With r²SCAN+U+rVV10, we obtain for MgCr(CO3)2 (space group C2) an average volume per atom of 9.6 Å³ per atom.
Calculations on CuCr2O4 (space group I41/amd) with r²SCAN+U yield an average volume per atom of 10.2 Å³ per atom. Experimentally, CuCr2O4 (I41/amd) has a volume of 10.13 Å³/atom (295 K, diffraction).
Calculations on NbGaSbO5 (space group C2/c) with r²SCAN+rVV10 yield an average volume per atom of 12.5 Å³ per atom.
With DFT-r2SCAN, we obtain for Mn5Ta4Zr (space group R-3m) an average volume per atom of 14.4 Å³ per atom.
With r²SCAN+rVV10, we obtain for Cr2Sn2S5 (space group Cmcm) an average volume per atom of 19.6 Å³ per atom.
With r²SCAN+rVV10, we obtain for Cd3Pr2Sb4 (space group C2/c) an average volume per atom of 26.8 Å³ per atom.
Calculations on Pt4Ge (space group P4/mbm) with DFT-r2SCAN yield an average volume per atom of 15.3 Å³ per atom.
Calculations on Sn2Sb2O5 (space group C222_1) with DFT-r2SCAN yield an average volume per atom of 16.2 Å³ per atom.
With r²SCAN+rVV10, we obtain for CeNb2Sb4 (space group Cmmm) an average volume per atom of 26.8 Å³ per atom.
Calculations on AlHfMg (space group P-31m) with DFT-r2SCAN yield an average volume per atom of 19.8 Å³ per atom.
Calculations on MoZnBa2O6 (space group Pmc2_1) with DFT-r2SCAN yield an average volume per atom of 16.1 Å³ per atom.
Calculations on CuIrTi6 (space group Pmna) with DFT-r2SCAN yield an average volume per atom of 15.6 Å³ per atom.